Simulation summary

CS2 in P4_2/mnm, tetragonal by optB88-vdW → elastic constant C33 10.69 GPa, elastic constant C44 3.53 GPa, ν_VRH 0.382
MgCd3Zn2Se6 in Cm, monoclinic, (001) in-plane biaxial strain of -1% by PET-OMat-S (machine-learned potential) → mean atomic volume 27.0 Å^3/atom
TiRu2Ni in P4/mmm, tetragonal by DFT (PBEsol) → mean atomic volume 12.9 Å^3/atom
HfMnSb in P4/nmm, tetragonal by hybrid DFT (HSE06) → mean density of states in a window of roughly ±0.2 eV centred on E_F 0.222 states/eV per atom
P4S9 in P21/c, +2% uniaxial strain along [100] by r2SCAN+D3(BJ) → a-axis length 8.701 Å, cell length b 12.46 Å, c-axis length 13.14 Å, calculated density 2.099 g/cm³, nearest-neighbor distance averaged over all atoms 2.015 Å, smallest first-neighbour distance of sulfur 1.911 Å [measured: P4S9 (P21/c): b = 12.637, c = 13.166 Å (X-ray diffraction, on the paper's own axes); unstrained P4S9 (phase not stated): density = 2.08 g/cm³]
Zr3MoCo2Cu2 in P4mm, tetragonal by DFT (r2SCAN) → compression modulus 152 GPa
InSiS3 in P-31m, trigonal, uniaxial [1-100] strain of +1% by MACE-MPA-0+D3(BJ) (machine-learned potential) → strain energy 0.647 meV per atom, uniaxial stress (tension positive) 0.949 GPa
Cs2YScS4 in P-3m1, trigonal by DFT (r2SCAN) → electron band mass 0.62 mₑ
Pb2RuTaO6 in P4/mmm, +2% biaxial strain in the (110) plane by DFT (PBEsol) → mean density of states in a window of roughly ±0.2 eV centred on E_F 0.292 states/eV per atom, spin polarization ratio near the Fermi energy -41.66 %, largest single-site spin moment (m_max) 0.569 μ_B, strain energy 8.102 meV per atom, ⟨σ_∥⟩ (tension positive) 5.251 GPa
Mn2Co3Si in P6_3/mmc, hexagonal, in the Ti2Co3Si lattice by DFT (r2SCAN) → elastic constant C13 104.1 GPa, elastic constant C33 258.0 GPa, elastic constant C44 63.38 GPa, largest single-site spin moment (m_max) 3.768 μ_B, ν_VRH 0.304, longitudinal sound velocity v_l (polycrystalline) 5.970 km s⁻¹
Zr3ZnN2 in P6_3/mmc, hexagonal by PET-MAD-S 1.6 (machine-learned potential) → enthalpy of formation -1.38 eV per atom
Si3O4 in Pbam, orthorhombic by MACE-MPA-0 (machine-learned potential) → polycrystalline shear modulus in the Voigt-Reuss-Hill approximation 53.86 GPa, polycrystalline Young's modulus (Hill) 137.8 GPa, ν_VRH 0.279, longitudinal sound velocity v_l (polycrystalline) 7.290 km s⁻¹, v_t (polycrystal) 4.035 km s⁻¹, elastic Debye temperature θ_D 608.7 K
Zr4TaC5 in I4/m, tetragonal by DFT (r2SCAN) → elastic constant C33 522.4 GPa, elastic constant C44 183.4 GPa, ν_VRH 0.196, longitudinal sound velocity v_l (polycrystalline) 7.973 km s⁻¹, v_t (polycrystal) 4.901 km s⁻¹, elastic Debye temperature θ_D 691.9 K
β-PbO in Pbcm, at 0.5 GPa by rev-vdW-DF2 → electron band mass 0.31 mₑ
MoWCo4Ni2 in Cmmm, orthorhombic, (010) in-plane biaxial strain of +2.4%, no out-of-plane cell relaxation by DFT (PBEsol) → mean density of states in a window of roughly ±0.2 eV centred on E_F 1.279 states/eV per atom, strain energy 24.06 meV per atom, ⟨σ_∥⟩ (tension positive) 13.27 GPa
CoNiMn2 in P-6m2 by DFT (PBEsol) → elastic constant C44 133.3 GPa, ν_VRH 0.298, longitudinal sound velocity v_l (polycrystalline) 7.132 km s⁻¹, v_t (polycrystal) 3.826 km s⁻¹, elastic Debye temperature θ_D 587.4 K
SrSbO3 in C2/m, monoclinic by mBJ → median optical transition energy 6.789 eV
Mg3Cu2In2 in R-3m, rhombohedral by DFT (PBEsol) → mean atomic volume 18.7 Å^3/atom
Cu2Ga2SeTe3 in Amm2, orthorhombic by DFT (PBEsol) (remark: doubtful: it relaxed to a cell whose proportions differ from the given one's by over 8%) → mean atomic volume 25.6 Å^3/atom
Pd3In2Sn3 in R-3m by DFT (r2SCAN) → enthalpy of formation -0.14 eV per atom
Sn3Ge5S8 in Cm, monoclinic by hybrid DFT (HSE06) (remark: doubtful: it includes the strain energy of another functional's geometry) → enthalpy of formation -0.18 eV per atom
FeCu4Ni4 in I4/mmm, tetragonal by PET-OMat-S (machine-learned potential) → elastic constant C44 103.8 GPa, ν_VRH 0.321, longitudinal sound velocity v_l (polycrystalline) 5.470 km s⁻¹, v_t (polycrystal) 2.807 km s⁻¹, elastic Debye temperature θ_D 417.1 K
Nb3Mo3SiGe in R3, rhombohedral by DFT (r2SCAN) → mean density of states in a window of roughly ±0.2 eV centred on E_F 0.361 states/eV per atom, polycrystalline shear modulus in the Voigt-Reuss-Hill approximation 120.2 GPa, polycrystalline Young's modulus (Hill) 305.6 GPa, elastic constant C11 379.5 GPa, elastic constant C12 140.2 GPa, elastic constant C13 150.5 GPa
Mg6SnAl in P4/mmm, tetragonal by hybrid DFT (HSE06) → mean density of states in a window of roughly ±0.2 eV centred on E_F 0.345 states/eV per atom